Computed values

CdCS3 in R-3c | PBE | energy of formation 0.0 eV/atom
Hf2NbCN2 in P3m1 | r2SCAN | volume 12 Å³/atom
LaPb3 in Pm-3m, under an applied pressure of 2 GPa | PBEsol | bulk modulus 64 GPa
beryllium telluride in F-43m, [111] axis strained uniaxially by -0.5% | PBE+D3(BJ) | hole mass (harmonic mean over directions) 0.268 m_e
zinc-blende CdTe in F-43m, at 2 GPa | PBEsol on HSE06 bands+SOC | electron mobility at 300 K (mean over directions) 1340 cm²/(V s) | hole mobility at 300 K (mean over directions) 124.1 cm²/(V s); vs measured: CdTe (F-43m): electron mobility 1050 cm²/(V s) (300 K, undoped); CdTe (zinc blende, F-43m) at ambient pressure: hole mobility 100 cm²/(V s) (approximate)
calcite-type cadmium(II) carbonate, [0001] axis strained uniaxially by +1.5% | optB88-vdW | energy relative to the unstrained cell 0.431 meV/atom | uniaxial stress, positive in tension 0.811 GPa
zinc-blende ZnSe in F-43m | PBE | volume 24 Å³/atom; vs measured: volume 22.76 Å³/atom (diffraction)
γ-titanium monoaluminide, under an applied pressure of 2 GPa | EAM (force field) | lowest optical phonon at the zone centre (negative if imaginary) 282.8 cm⁻¹
ScAlN2 in R-3m | HSE06 | theoretical smallest direct gap 3.921 eV
PdAgSnSb in P3m1 | r2SCAN | elastic Debye temperature 196.3 K
w-boron nitride in P6_3mc, under biaxial strain of -1.6% in the (11-20) plane | PBE+D2 | hole mass (harmonic mean over directions) 0.699 m_e
zinc-blende BP in F-43m, +1.5% biaxial strain in the (110) plane | GFN1-xTB (tight binding) | volume 12 Å³/atom; vs measured: unstrained BP (F-43m): volume 11.77 Å³/atom (diffraction)